Simulation summary

Ag3AuO6 in P1
functional: PBEsol
length of lattice vector a: 3.745 Å
unit-cell parameter b: 5.519 Å
c: 6.673 Å
mass density: 8.152 g/cm³
average distance from each atom to its closest neighbor: 1.974 Å

Bi4S3Te3 in Cm, +1.5% (0001) biaxial strain
functional: r2SCAN+D3(BJ)
length of lattice vector a: 7.375 Å
unit-cell parameter b: 4.258 Å
c: 19.65 Å
mass density: 7.132 g/cm³
average distance from each atom to its closest neighbor: 2.968 Å
minimum distance from Te to its nearest neighbors: 3.024 Å

MnP-type WP in Pnma, +0.75% strain applied along the [010] axis
functional: r2SCAN
length of lattice vector a: 5.731 Å
unit-cell parameter b: 3.294 Å
c: 6.194 Å
mass density: 12.20 g/cm³
average distance from each atom to its closest neighbor: 2.460 Å
minimum distance from W to its nearest neighbors: 2.460 Å
experiment: WP (MnP-type orthorhombic, Pnma): a = 5.722, b = 3.243, c = 6.211 Å (300 K, Pnma setting, powder X-ray diffraction, on the paper's own axes); unstrained WP (MnP-type, Pnma): density = 12.3 g/cm³

Mo2IrNiSi2 in F-43m, at 8 GPa
functional: r2SCAN
length of lattice vector a: 11.26 Å
mass density: 9.285 g/cm³
average distance from each atom to its closest neighbor: 2.380 Å
minimum distance from Ir to its nearest neighbors: 2.428 Å
longest Ir–X distance (X = first-shell neighbor): 2.543 Å
change in cell volume: -3.374 %